Simulation summary

Pd2SiGe [Pmc21]
functional: SevenNet-0 (machine-learned potential)
energy of formation: -0.51 eV/atom

BiSb3Se2TeS3 [Cm, no. 8]
functional: PET-OMAD-S+D3(BJ) (machine-learned potential)
energy of formation: -0.28 eV/atom

TiSn2SiO8 [C2/m]
functional: r²SCAN
remark: doubtful: it includes the strain energy of another functional's geometry
energy of formation: -2.44 eV/atom

1T-HfS2 [P-3m1]
functional: r²SCAN+rVV10
remark: doubtful: it includes the strain energy of another functional's geometry
energy of formation: -1.88 eV/atom

hexagonal gallium(II) telluride [P63/mmc, no. 194]
functional: PBE+D3(BJ)
energy of formation: -0.30 eV/atom
experiment: GaTe (C2/m): formation enthalpy = -78 kJ/mol (298 K, calorimetry)

Cs2TiBrI5 [I4mm]
functional: PBE
remark: doubtful: it includes the strain energy of another functional's geometry
energy of formation: -1.28 eV/atom

TiZrNTe2 [R3m, no. 160]
functional: r²SCAN
remark: doubtful: it includes the strain energy of another functional's geometry
energy of formation: -1.12 eV/atom

NaLiTi4O8 [F-43m, no. 216]
functional: PBE
energy of formation: -2.80 eV/atom

Bi3SbS3Te3 [Cm, no. 8]
functional: PET-MAD-S 1.6+D3(BJ) (machine-learned potential)
energy of formation: -0.30 eV/atom

Sc2Ti2O7 [C2/m]
functional: PBEsol
energy of formation: -3.37 eV/atom

demicheleite-(Cl) (bismuth sulfide chloride)
functional: PBE+D3(BJ)
energy of formation: -0.80 eV/atom
experiment: formation enthalpy = -207.5 kJ/mol (powder, 298 K, decomposition pressure measurements)

Ti2NbTa2C5 [C2/m]
functional: PBE
energy of formation: -0.80 eV/atom

Ba4SeS7 [P1]
functional: WC
energy of formation: -1.62 eV/atom

MoSTe [P-3m1, no. 164]
functional: PBE+D3(BJ)
energy of formation: -0.57 eV/atom

Nb2Mo2Se3S3 [Pm, no. 6]
functional: PBE
energy of formation: -0.80 eV/atom

Fe2Ni3Zn [P4/mmm, no. 123]
functional: r²SCAN
remark: doubtful: it includes the strain energy of another functional's geometry
energy of formation: -0.13 eV/atom

vacancy-ordered double perovskite Rb2WCl6 [Fm-3m]
functional: PET-OMAD-S (machine-learned potential)
energy of formation: -1.39 eV/atom
experiment: formation enthalpy = -1429 kJ/mol (single crystal, 298 K)

ordered Ta0.5Nb0.5P [Cm, no. 8]
functional: r²SCAN
energy of formation: -1.07 eV/atom

ordered Sn0.25Si0.25Ge0.5 [R3m, no. 160]
functional: PBE
energy of formation: 0.09 eV/atom

BaTaS3 [P63/mmc, no. 194]
functional: PBEsol
energy of formation: -1.57 eV/atom

InGaAl2O6 [R3, no. 146]
functional: LDA
energy of formation: -2.64 eV/atom

Ru3Pt [Pm-3m, no. 221]
functional: PET-OMat-S (machine-learned potential)
energy of formation: 0.07 eV/atom

In2NP [R3m, no. 160]
functional: PBEsol
energy of formation: 0.06 eV/atom

Hf4Sn2SiGeO16 [P-4m2, no. 115]
functional: r²SCAN
energy of formation: -2.82 eV/atom